Simulation summary

1. Yb2O3 [Pmma]: r2SCAN+rVV10 volume 14.0 Å3/atom [experimental value: Yb2O3 (Ia-3): volume = 14.18 Å³/atom (diffraction)]
2. Fe$_5$Mn$_3$Ti$_4$ [P$\bar{3}$m1]: DFT (r2SCAN) volume 13.3 Å3/atom
3. Li$_4$Ni$_3$O$_8$Sc [R$\bar{3}$m]: DFT (r2SCAN) volume 8.7 Å3/atom
4. Cu3Au-type InSc$_3$: DFT (r2SCAN) volume 23.2 Å3/atom [experimental value: InSc3 (P63/mmc): volume = 23.13 Å³/atom (diffraction)]
5. Al$_2$Mg$_2$Se$_5$ [Cc]: r2SCAN+rVV10 volume 25.4 Å3/atom
6. LiSr2MnH6 [Fm-3m]: DFT (PBE) volume 10.6 Å3/atom
7. AlAu$_2$Be [P2$_1$]: DFT (PBE) volume 15.1 Å3/atom
8. Mg3Au2In4 [I4/mmm]: DFT (PBE) volume 22.5 Å3/atom
9. Ba2PBr [R-3m]: r2SCAN+rVV10 volume 36.8 Å3/atom
10. ZrNbIr2Sn2 [R3m]: DFT (r2SCAN) volume 20.6 Å3/atom
11. Bi$_2$GdIO$_4$ [P4/mmm]: DFT (PBE) volume 19.3 Å3/atom [experimental value: volume = 18.45 Å³/atom (diffraction)]
12. Hg$_2$Se$_4$Sn [I$\bar{4}$]: r2SCAN+rVV10 volume 28.1 Å3/atom [experimental value: volume = 27.55 Å³/atom (diffraction)]
13. ScVGe [I4/mmm]: DFT (PBEsol) volume 16.5 Å3/atom
14. GaSe [C2/m]: HSE06+D3 volume 26.1 Å3/atom [experimental value: GaSe (P63/mmc): volume = 24.13 Å³/atom (diffraction)]
15. RbAu3P6 [P2/m]: DFT (r2SCAN) volume 23.7 Å3/atom
16. CsFeS$_2$ [Immm]: DFT (r2SCAN) volume 29.6 Å3/atom [experimental value: volume = 28.79 Å³/atom (diffraction)]